Computed values

| crystal | space group | system | expt. | theory | remark | result |
|---|---|---|---|---|---|---|
| In<sub>5</sub>AlAs<sub>6</sub> | No. 6 | - | - | DFT-r2SCAN | - | cell length a 7.393 Å; cell length b 4.266 Å; cell length c 10.45 Å |
| Sr<sub>2</sub>CoCuP<sub>2</sub> | No. 187 | neutral Sr vacancy defect (Vac<sub>Sr</sub>), 24-atom cell | - | PBEsol+DMFT | - | largest persistent d-electron local moment in the paramagnet 1.303 μ_B; largest instantaneous d-shell moment m<sub>inst</sub> 1.660 μ_B |
| Na<sub>2</sub>Ga<sub>2</sub>GeSe<sub>6</sub> | No. 43 | neutral Se-on-Ge antisite (Se<sub>Ge</sub>), 44-atom cell | - | DD-RSH-CAM | - | calculated largest eigenvalue gap in the neighborhood of the Fermi level 2.636 eV; calculated HOMO-LUMO energy gap ΔE<sub>HL</sub> 2.636 eV |
| ZrTi5Co4Si6 | Amm2 | - | - | DFT-r2SCAN | - | density of states within about 0.4 eV of the Fermi energy 0.729 states/eV per atom; enthalpy of mixing ΔH<sub>mix</sub> from the Cmcm end members Zr<sub>3</sub>Co<sub>2</sub>Si<sub>3</sub> and Ti<sub>3</sub>Co<sub>2</sub>Si<sub>3</sub> 7.135 meV per atom |
| W<sub>4</sub>Ni<sub>3</sub> (010) | No. 8 | 4.0 Å film | - | SOGGA | doubtful: it includes the strain energy of another functional's geometry | specific surface energy 3.08 J/m2 |
| Zr<sub>4</sub>Pd<sub>3</sub>PtSnGeSi<sub>2</sub> | No. 8 | - | - | r2SCAN0 | - | calculated E<sub>g</sub> 1.55 eV |
| Ta<sub>5</sub>Mo | No. 65 | - | - | DFT-HSE06 | doubtful: it includes the strain energy of another functional's geometry | E<sub>f</sub> -0.08 eV atom⁻¹ |
| nickel monoboride (110) | No. 141 | 5.2 Å film | - | HSEsol | - | density of states within about 0.2 eV of the Fermi energy 0.219 states/eV per atom |
| BaRhPdSb<sub>2</sub> (100) | No. 129 | 9.4 Å film | - | DFT-HSE06 | - | density of states within about 0.2 eV of the Fermi energy 0.559 states/eV per atom |
| InCr<sub>3</sub>VTe<sub>8</sub> | No. 160 | neutral Te vacancy defect (Va<sub>Te</sub>) (next to 2 Cr, 1 In and 1 V), 26-atom cell | - | DFT-r2SCAN | - | average outward breathing displacement of the defect's nearest neighbours -0.087 Å; maximum host-atom displacement Δr<sub>max</sub> 0.823 Å |
| Ti<sub>2</sub>CuAl<sub>4</sub> (11-20) | No. 160 | 5.6 Å film | - | HSE12 | - | density of states within about 0.2 eV of the Fermi energy 0.431 states/eV per atom |
| wurtzite ZnSe | P63mc | C substituting for Se, 1 in 18 | - | r2SCAN+rVV10 | - | substitution energy 5.98 eV |
| Ta<sub>2</sub>VO<sub>6</sub> | No. 136 | Sc-on-vanadium substitution (Sc<sub>V</sub>), 1 in 4 | - | DFT-PBEsol | not the ground state | substitution energy -3.21 eV |
| ordered Hf<sub>0.5</sub>Zr<sub>0.5</sub>S<sub>2</sub> | No. 12 | two-dimensional crystal, 2 layers | - | r2SCAN+D3(BJ) | - | E<sub>vac</sub> − E<sub>CBM</sub> 5.25 eV |
| Rb<sub>2</sub>Li<sub>2</sub>ZnCdSe<sub>4</sub> | No. 21 | - | - | PET-OMAD-S (machine-learned potential) | - | cell volume per atom 24.8 Å^3/atom |
| ordered Ta<sub>0.25</sub>Nb<sub>0.75</sub>Ru (110) | No. 123 | 10.7 Å film | - | HSE12s | - | calculated E<sub>g</sub> 0.00 eV |
| zirconium tritelluride | No. 11 | - | density = 6970 kg/m³, a = 5.89, b = 3.93, c = 10.09 Å (monoclinic ZrTe3 chain structure, on the paper's own axes) | r2SCAN+D3(BJ) | - | D<sub>calc</sub> 6.712 g/cm3; average nearest-neighbor distance 2.898 Å; cell length a 5.891 Å; cell length b 3.934 Å; cell length c 10.21 Å; ∠(a, c) of the conventional cell 97.71 ° |
| Ga4N3As | Pmn21 | neutral Ga vacancy (site 2 of 4), 32-atom cell | - | DFT-r2SCAN | - | average outward breathing displacement of the defect's nearest neighbours 0.189 Å; maximum host-atom displacement Δr<sub>max</sub> 0.298 Å |
| Mg<sub>2</sub>ScZn | No. 99 | - | - | DFT-PBEsol | - | Debye characteristic temperature from elastic data 375.6 K |
| TiHfNbC<sub>3</sub> (110) | No. 107 | 4.5 Å film | - | PET-OMAD-S (machine-learned potential) | - | specific surface energy 1.82 J/m2 |
| calcium fluoride | No. 136 | - | CaF2 (Fm-3m): Poisson's ratio = 0.28 (single crystal, typical value) | GAM | - | stiffness matrix element C44 25.95 GPa; ν (Hill average) 0.336 |
| TiV<sub>2</sub> | - | thin (110)-oriented layer, about 9 Å thick | - | DFT-PBEsol | - | cell length a 4.296 Å; cell length b 9.219 Å; average nearest-neighbor distance 2.434 Å; thickness between the outermost atoms 6.350 Å |
| molybdenum trioxide-II | No. 11 | Cd-on-Mo substitution (Cd<sub>Mo</sub>), 1 in 8 | - | DFT-r2SCAN | doubtful: it includes the strain energy of another functional's geometry | substitution energy 10.41 eV |
| Zr2CuP | Amm2 | Ag substituting for Cu, 1 in 7 | - | DFT-HSE06 | - | density of states within about 0.4 eV of the Fermi energy 0.446 states/eV per atom |
| Ga<sub>3</sub>AlPAs<sub>3</sub> (11-20) | No. 156 | 5.9 Å film | - | DFT-PBEsol | - | calculated minimum vertical band gap 0.844 eV |
| layered perovskite distrontium ruthenate | - | Na-on-Sr substitution (Na<sub>Sr</sub>), 1 in 10 | - | DFT-HSE06 | - | substitution energy 3.35 eV |
| AuGaSe<sub>2</sub> (101) | No. 84 | 13.2 Å film | - | DFT-HSE06 | - | ionisation energy 6.55 eV |
| Sr<sub>2</sub>Ag<sub>2</sub>In (100) | No. 15 | 15.4 Å film | - | DFT-HSE06 | - | E<sub>vac</sub> − E<sub>F</sub> 2.40 eV |
| SnGe2Si9 | Cm | Pb substituting for Sn, 1 in 4 | - | r2SCAN+rVV10 | - | substitution energy 0.73 eV |
| Ru<sub>3</sub>Rh<sub>2</sub>CoAl<sub>6</sub> | No. 71 | neutral Co-on-Ru antisite (Co<sub>Ru</sub>) (site 2 of 2), 24-atom cell | - | DFT-r2SCAN | - | density of states within about 0.4 eV of the Fermi energy 0.311 states/eV per atom |
| Mn<sub>8</sub>GaGe<sub>3</sub> | No. 38 | - | - | DFT-PBEsol | - | cell volume per atom 12.6 Å^3/atom |
| ordered Sn<sub>0.125</sub>Ge<sub>0.75</sub>Si<sub>0.125</sub> | No. 8 | neutral Si vacancy defect (Vac<sub>Si</sub>) (next to 4 Ge), 48-atom cell, from the pure elements | - | MACE-MPA-0 (machine-learned potential) | doubtful: a label or description may not fit the structure that was computed | defect formation energy 1.72 eV |